| compound | symmetry | system | functional | remark | result | experimental value |
|---|---|---|---|---|---|---|
| Sr3N2 | R-3c | - | CAM-B3LYP | - | volume 22.5 Å³ per atom | - |
| V<sub>4</sub>FeNi | P4/mmm | - | DFT (PBEsol) | - | computed band gap 0.00 eV | - |
| RuLiZn<sub>2</sub> | P4/mmm | - | DFT (r2SCAN) | - | computed band gap 0.00 eV | - |
| RbNiH | Cmcm | - | DFT (PBEsol) | - | lowest optical phonon at the zone centre (negative if imaginary) 39.79 cm⁻¹ | - |
| AlB2 | P6/mmm | +0.5% uniaxial strain along [0001] | MACE-MPA-0 (machine-learned potential) | without LO-TO splitting | highest zone-center phonon frequency 641 cm⁻¹ | unstrained AlB2 (hexagonal AlB2-type, P6/mmm): highest zone-centre phonon 980 cm⁻¹ (Raman scattering) |
| BaPb<sub>3</sub>S<sub>4</sub> | Cmmm | -1.6% uniaxial strain along [010] | DFT (r2SCAN) | - | longest distance from Pb to its first shell of neighbours 3.053 Å; mean transverse strain 0.201 % | - |
| Rb<sub>2</sub>KTlCl<sub>4</sub> | P2/m | on the lattice of Rb2KTlBr4 | RS-DDH | - | computed band gap 6.88 eV | - |
| MoCu<sub>3</sub> | P6<sub>3</sub>/mmc | - | hybrid DFT (HSE06) | - | computed band gap 0.00 eV | - |
| W<sub>4</sub>TaN<sub>5</sub> | P-6m2 | - | WC | - | computed band gap 0.00 eV | - |
| LiCd<sub>2</sub>AlS<sub>4</sub> | I-42m | - | r2SCAN+rVV10+SOC | - | formation energy -1.18 eV per atom | - |
| GaBP2 | P-4m2 | - | WC | - | bulk modulus 118 GPa | - |
| In<sub>2</sub>Ga<sub>2</sub>SbAs<sub>3</sub> | Cm | - | PET-OMat-S (machine-learned potential) | - | transverse speed of sound in a polycrystal 2.311 km/s; elastic Debye temperature 251.4 K | - |
| Sb<sub>3</sub>AsS<sub>2</sub>Se<sub>4</sub> | Cm | - | rVV10 | doubtful: the gap is so narrow that the bands may be inverted | hole mass (harmonic mean over directions) 0.182 m_e | - |
| Ba<sub>2</sub>CrSbSO<sub>5</sub> | I4mm | - | OFR2 | - | net magnetic moment 0.30 μB per atom | - |
| In5P2As2Sb | Imm2 | - | PET-OMAD-S (machine-learned potential) | - | shear modulus (Hill average) 24.61 GPa; Young's modulus (Hill average) 64.16 GPa; Poisson's ratio (Hill average) 0.304; Vickers hardness (empirical estimate) 3.716 GPa; longitudinal speed of sound in a polycrystal 4.043 km/s; transverse speed of sound in a polycrystal 2.147 km/s | - |
| NaLi<sub>2</sub>Au<sub>3</sub>C<sub>6</sub> | R32 | - | DFT (r2SCAN) | - | mean electron effective mass 0.27 electron masses | - |